Calculated properties

| crystal | space group | system | method | remark | result | experiment |
|---|---|---|---|---|---|---|
| Pd5AuSn2 | Amm2 | - | WC | - | computed VBM–CBM gap 0.0 eV | - |
| ZrGeSiN4 | Cm | - | DFT (PBEsol) | - | computed VBM–CBM gap 0.2 eV | - |
| TiCl4 | P2/c | constrained to the HfCl4 lattice | PBE+D3(BJ) | doubtful | harmonic average of the effective mass of holes over crystal directions 3.181 m_0 | - |
| ordered Ga1.5Al0.5O3 | Cm | - | GW (G₀W₀@PBEsol) | - | computed VBM–CBM gap 4.4 eV | Ga1.5Al0.5O3 (alloy, monoclinic beta, C2/m): band gap 5.15 eV (film, XPS energy loss onset) |
| MgCo6Ge3Si3 | P-6m2 | pressure: 3 GPa | optB88-vdW | - | electronic density of states near the Fermi level (within about 0.4 eV) 0.505 states/eV per atom | - |
| NaAgF2 | P3m1 | - | PET-MAD-S 1.6 (machine-learned potential) | - | Hill-averaged shear modulus G_H 10.11 GPa; E_Hill 28.70 GPa; C11 73.60 GPa; C12 40.37 GPa; C13 54.01 GPa; C33 106.7 GPa | - |
| CsCl-type CoSi | Pm-3m | +2.4% biaxial strain in the (111) plane | DFT (PBE) | without LO-TO splitting | highest phonon wavenumber at q = 0 (without LO–TO splitting) 315 cm⁻¹ | unstrained CoSi (P213): highest zone-centre phonon 420 cm⁻¹ (single crystal, infrared reflectivity) |
| Sr2PbMgNb2O9 | P-3m1 | at 20 GPa | HSE06@PBE | - | computed smallest direct gap 5.143 eV | - |
| La3RuAl2O9 | P4/mmm | - | DFT (PBE) | - | electronic density of states near the Fermi level (within about 0.4 eV) 0.167 states/eV per atom; spin polarization P close to the Fermi level -25.34 %; largest single-site spin moment (m_max) 0.579 μ_B | - |
| ordered Cd0.25Zn0.75S | P3m1 | (10-10)-plane biaxial strain: +1.5% | DFT (PBE) | - | lowest optical-branch frequency at the BZ center (negative for an imaginary mode) 43.63 cm⁻¹; mean electronic dielectric constant ε_∞ 6.012 | - |
| BaSrIrO4 | I4mm | (001)-plane biaxial strain: +2.4% | DFT (r2SCAN) | - | cell volume per atom 15 Å³/atom | - |
| rock-salt SnTe | Fm-3m | - | DFT (PBEsol) | - | polycrystalline longitudinal sound velocity 3.678 km s⁻¹; isotropic aggregate V_S 2.172 km s⁻¹; elastic Debye temperature θ_D 228.3 K | longitudinal speed of sound 3250 m/s, or 3.25 km/s (ultrasonic pulse echo), transverse speed of sound 1750 m/s (ultrasonic pulse echo), Debye temperature 132 K (cubic) |